C3H5N9 (P-1, No. 2) ((001) biaxial strain, ε∥ = +2%, ε⊥ = 0) was studied in r²SCAN, where its hole effective mass (harmonic mean over directions) equals 5.840 m_0.
CeSc2In3 (P4/mmm) was studied in HSE, where its electronic DOS in a window of about ±0.2 eV centered on the Fermi energy equals 0.833 states/eV per atom.
An ultrathin sheet of PbI2 (isotropic in-plane strain of +0.5%) was studied in HSE06@PBE, where its electron affinity (EA) equals 3.72 eV.
Within GGA-PBEsol, PdPt4MgSb (P4/mmm, No. 123) ((001) biaxial strain, ε = -0.75%) is found to have a mean atomic volume of 16.5 A^3/atom.
Within DFT-LDA, Al5Ir3Co3Ge (Cmm2, No. 35) (remark: doubtful: it includes the strain energy of another functional's geometry) is found to have a ΔHf of -0.70 eV atom⁻¹.
Within rVV10, C9H7P3 (P-1, No. 2) is found to have a hole effective mass (harmonic mean over directions) of 1.842 m_0.
Within GGA-PBEsol, LiF2H (R-3m, No. 166) ((11-20) biaxial strain, ε = +3%) is found to have an E_strained − E_unstrained of 6.645 meV atom⁻¹ and a half-trace of the in-plane stress tensor (compression negative) of 4.045 GPa.
Within r²SCAN, Mn2CaC2 (Fddd, No. 70) (in the ferromagnetic phase) is found to have a net magnetic moment μ of 0.58 Bohr magnetons per atom.
Within HSE06+D3(BJ), C2N2Se (Pbca) (on the lattice of C2N2S) is found to have a calculated direct band gap of 4.506 eV and a hole effective mass (harmonic mean over directions) of 1.682 m_0.
Within GGA-PBEsol, CuMnSc2C (P4/mmm, No. 123) (remark: not the ground state; doubtful; without LO-TO splitting) is found to have an ω_max(Γ) of 809 cm⁻¹.
ordered BiSe1.75S0.25 (Cm, No. 8) (ε = -2.4% along [010], all other strain components zero) was studied in r2SCAN+D3(BJ), where its calculated band gap equals 0.93 eV.
Within PET-OMat-S (machine-learned potential), SmIr3B (Pm-3m) (-1.5% biaxial strain in the (001) plane) is found to have an E_strained − E_unstrained of 9.483 meV atom⁻¹ and a half-trace of the in-plane stress tensor (compression negative) of -6.766 GPa.
cubic Al3Ti was studied in DFT-LDA, where its electronic DOS in a window of about ±0.2 eV centered on the Fermi energy equals 0.595 states/eV per atom and its mean magnitude of the group velocity on the Fermi surface equals 5.188 10⁵ m/s.
Within GGA-PBEsol, PtGeNiSi3 (Pm, No. 6) is found to have a ΔHf of -0.27 eV atom⁻¹.
Within HSE, Mg2Zn3SeSTe3 (C2221) is found to have an electron band mass of 0.17 m_0.
Be3MgSe4 (P-43m, No. 215) was studied in TASK, where its electron band mass equals 0.40 m_0.
When GeS (Pnma) is measured, the volume is 20.48 Å³/atom (diffraction). rock-salt GeS (Fm-3m, No. 225) was studied in r²SCAN, where its mean atomic volume equals 19.5 A^3/atom.
Ni3PtGe2 (P4mm, No. 99) was studied in SCAN (remark: doubtful: it includes the strain energy of another functional's geometry), where its ΔHf equals -0.38 eV atom⁻¹.
Within TASK, Ga3Co4Cr (P4/mmm, No. 123) is found to have a calculated band gap of 0.00 eV.
NbTaCaBaO6 (F-43m, No. 216) (+2% [001] uniaxial strain) was studied in HSE, where its calculated band gap equals 0.00 eV.
ZnCu2Ag6 (Fmmm, No. 69) was studied in GGA-PBEsol, where its mean atomic volume equals 15.1 A^3/atom.
Within r²SCAN, Zr2HfO (C2, No. 5) (under 3 GPa pressure) is found to have an electronic DOS in a window of about ±0.2 eV centered on the Fermi energy of 0.569 states/eV per atom.
Ni7Sb (Fm-3m, No. 225) was studied in GGA-PBEsol, where its electronic DOS in a window of about ±0.2 eV centered on the Fermi energy equals 1.390 states/eV per atom, its spin polarization around the Fermi energy equals -51.69 % and its highest spin magnetic moment among all atomic sites equals 0.481 Bohr magnetons.
Within GGA-PBEsol, CaGaF5 (Immm) is found to have an electron band mass of 0.59 m_0.